Calculated properties

According to r²SCAN, TiNbVSi$_6$ (P2) has an electronic density of states near the Fermi level (within about 0.2 eV) of 0.280 states/eV per atom.
According to PBEsol, Al$_2$NP (P$\bar{4}$m2) (keeping the Ga$_2$NP lattice) (remark: doubtful) has an electronic density of states near the Fermi level (within about 0.2 eV) of 0.094 states/eV per atom.
According to PBEsol, ZrNbCN (P4/mmm) ((001) in-plane biaxial strain of +1.2%) has an electronic density of states near the Fermi level (within about 0.2 eV) of 0.362 states/eV per atom, an average Fermi velocity of 7.871 10⁵ m/s, an elastic strain energy of 7.230 meV/atom and a half-trace of the in-plane stress tensor (compression negative) of 8.472 GPa.
According to rVV10, WSnSe$_4$ (P3m1) (keeping the WSnS$_4$ lattice) has an electronic density of states near the Fermi level (within about 0.2 eV) of 0.264 states/eV per atom.
At the PBE level, NiFe (Pm$\bar{3}$m) shows an electronic density of states near the Fermi level (within about 0.2 eV) of 1.570 states/eV per atom, an average Fermi velocity of 2.739 10⁵ m/s, a spin polarisation near the Fermi level of -78.49 % and a maximum local spin moment of 2.869 μ_B. Measurements on NiFe (alloy, Fm-3m) find an ordered moment of 2.6 μB (for Fe, neutron diffuse scattering).
At the LDA level, Sc$_2$ZrAs$_2$Se$_2$ (Pmmm) ((001) in-plane biaxial strain of +1%) shows an electronic density of states near the Fermi level (within about 0.2 eV) of 0.383 states/eV per atom, an elastic strain energy of 3.074 meV/atom and a half-trace of the in-plane stress tensor (compression negative) of 2.385 GPa.
According to PBEsol, BiFeO$_3$ (R3c) ((0001) in-plane biaxial strain of -1%) (remark: not the ground state) has an electronic density of states near the Fermi level (within about 0.2 eV) of 0.596 states/eV per atom, a spin polarisation near the Fermi level of -64.26 %, a maximum local spin moment of 2.740 μ_B, an elastic strain energy of 2.113 meV/atom and a half-trace of the in-plane stress tensor (compression negative) of -2.725 GPa. Experimentally, unstrained BiFeO3 (R3c) has an ordered moment of 3.75 μB (for Fe).
According to MS2, TiMo (Pm$\bar{3}$m) has an electronic density of states near the Fermi level (within about 0.2 eV) of 1.772 states/eV per atom and an average Fermi velocity of 4.090 10⁵ m/s.
At the rVV10 level, Sr$_2$CoWS$_6$ (Fm$\bar{3}$m) (pressure: 2 GPa) (remark: doubtful) shows an electronic density of states near the Fermi level (within about 0.2 eV) of 0.365 states/eV per atom and a spin polarisation near the Fermi level of 16.39 %.
According to PBE, Sb3N5 (Imm2) (remark: doubtful) has an electronic density of states near the Fermi level (within about 0.2 eV) of 0.045 states/eV per atom.
At the PBE level, Ti$_2$WAl$_5$ (Pmm2) shows an electronic density of states near the Fermi level (within about 0.2 eV) of 0.574 states/eV per atom.
According to RPBE, GaAlNAs (P3m1) ((0001) in-plane biaxial strain of -1.6%) has an electronic density of states near the Fermi level (within about 0.2 eV) of 0.147 states/eV per atom.
At the LDA level, NiOsCl$_6$ (C2) shows an electronic density of states near the Fermi level (within about 0.2 eV) of 0.493 states/eV per atom and a maximum local spin moment of 0.917 μ_B.
According to LDA, trigonal BaSi$_2$ (P$\bar{3}$m1) (pressure: 4 GPa) has an electronic density of states near the Fermi level (within about 0.2 eV) of 0.368 states/eV per atom and an average Fermi velocity of 5.907 10⁵ m/s.
At the r²SCAN level, TaMoS$_4$ (P$\bar{6}$m2) shows an electronic density of states near the Fermi level (within about 0.2 eV) of 0.373 states/eV per atom.
According to LDA (VWN), NbIn$_7$ (Im$\bar{3}$m) has an electronic density of states near the Fermi level (within about 0.2 eV) of 0.861 states/eV per atom.
At the rSCAN level, B2 CoFe (Pm-3m) (at 12 GPa) shows an electronic density of states near the Fermi level (within about 0.2 eV) of 0.422 states/eV per atom, an average Fermi velocity of 5.151 10⁵ m/s, a spin polarisation near the Fermi level of -37.23 % and a maximum local spin moment of 2.970 μ_B. In experiments on CoFe (Pm-3m) at ambient pressure, the ordered moment is 2.9 μB (for Fe).
At the SCAN level, TaReSe$_3$Te (P3m1) (pressure: 1.5 GPa) shows an electronic density of states near the Fermi level (within about 0.2 eV) of 0.532 states/eV per atom and a spin polarisation near the Fermi level of -2.18 %.
At the PBE+D3(BJ) level, 1T''-NbTe$_2$ ((001) in-plane biaxial strain of +1.6%) shows an electronic density of states near the Fermi level (within about 0.2 eV) of 0.414 states/eV per atom, an elastic strain energy of 4.153 meV/atom and a half-trace of the in-plane stress tensor (compression negative) of 1.881 GPa.
At the PW91 level, MnTe (P6$_3$/mmc) (remark: doubtful) shows an electronic density of states near the Fermi level (within about 0.2 eV) of 0.282 states/eV per atom.
According to PBEsol, Li5HfNAs2 (P4/mmm) (remark: doubtful: the k-mesh, or the interpolation on it, may be too coarse) has an electronic density of states near the Fermi level (within about 0.2 eV) of 0.108 states/eV per atom.
According to r²SCAN, ordered W$_{0.5}$Mo$_{0.5}$ (Cmme) (+3% biaxial (100) strain at constant perpendicular cell length) has an electronic density of states near the Fermi level (within about 0.2 eV) of 0.493 states/eV per atom, an average Fermi velocity of 7.261 10⁵ m/s and a half-trace of the in-plane stress tensor (compression negative) of 18.18 GPa.
According to PBEsol, Zr$_2$MoN$_3$ (P$\bar{3}$m1) has an electronic density of states near the Fermi level (within about 0.2 eV) of 0.510 states/eV per atom.
At the rSCAN level, PbGe3 (P3m1) (on the lattice of SnGe3) shows an electronic density of states near the Fermi level (within about 0.2 eV) of 0.130 states/eV per atom.
According to PBEsol, CrFeCo$_2$N$_4$ (Cm) has an electronic density of states near the Fermi level (within about 0.2 eV) of 0.698 states/eV per atom.
According to PW91, Ni$_3$Ga$_2$Sn$_2$ (Cm) (under uniaxial strain of -1% in the [100] direction) has an electronic density of states near the Fermi level (within about 0.2 eV) of 0.480 states/eV per atom.
According to LDA, rocksalt ScS has an electronic density of states near the Fermi level (within about 0.2 eV) of 0.481 states/eV per atom and an average Fermi velocity of 7.839 10⁵ m/s.
At the PBE level, LaMoGe$_3$ (P6$_3$/mmc) shows an electronic density of states near the Fermi level (within about 0.2 eV) of 0.379 states/eV per atom, a VRH shear modulus G of 64.61 GPa, a Hill Young's modulus E$_H$ of 160.5 GPa, an elastic stiffness coefficient c$_{11}$ of 192.7 GPa, an elastic stiffness coefficient c$_{12}$ of 65.82 GPa and an elastic stiffness coefficient c$_{13}$ of 58.36 GPa.
At the PBE+D3(BJ) level, TaHf$_2$NbGe$_4$ (Pmmm) shows an electronic density of states near the Fermi level (within about 0.2 eV) of 0.468 states/eV per atom.
At the SCAN level, Ge$_5$Sn (I$\bar{4}$m2) (remark: doubtful) shows an electronic density of states near the Fermi level (within about 0.2 eV) of 0.028 states/eV per atom.
At the PBEsol level, HgSbS$_2$ (R$\bar{3}$m) shows an electronic density of states near the Fermi level (within about 0.2 eV) of 0.483 states/eV per atom and an average Fermi velocity of 6.754 10⁵ m/s.
According to PBE, TiMoN$_2$ (P$\bar{3}$m1) (remark: doubtful) has an electronic density of states near the Fermi level (within about 0.2 eV) of 0.295 states/eV per atom.